MACE-MPA-0 (machine-learned potential) gives SrGaSnH (space group P3m1) (+1.6% isotropic strain within the (0001) plane) a mean atomic volume of 22.3 Å³/atom. Measurements on unstrained SrGaSnH (P3m1) find a volume of 22.59 Å³/atom (diffraction).

PET-OMAD-S (machine-learned potential) gives LiCa₃ (space group Pm3̄m) a mean atomic volume of 36.4 Å³/atom.